Be1 Rh1 [No. 221] was studied in r²SCAN, where its Raman scattering efficiency of the strongest peak above 50 cm⁻¹ equals 0.0 10⁻⁹ per cm and steradian, its differential Raman cross-section per unit volume summed over all non-LO lines above 50 cm⁻¹ equals 0.0 10⁻⁹ per cm and steradian and its frequency of the highest optical mode at q = 0 neglecting LO–TO splitting equals 427 cm-1. zircon (ZrSiO4) was studied in r²SCAN, where its Raman scattering efficiency of the strongest peak above 50 cm⁻¹ equals 101.3 10⁻⁹ per cm and steradian, its differential Raman cross-section per unit volume summed over all non-LO lines above 50 cm⁻¹ equals 309.2 10⁻⁹ per cm and steradian, its fraction of the total integrated Raman intensity in the strongest peak equals 33 % and its frequency of the highest optical mode at q = 0 neglecting LO–TO splitting equals 1011 cm-1. In the lab, it shows a highest zone-centre phonon of 1008 cm⁻¹ (zircon, tetragonal, Raman spectroscopy).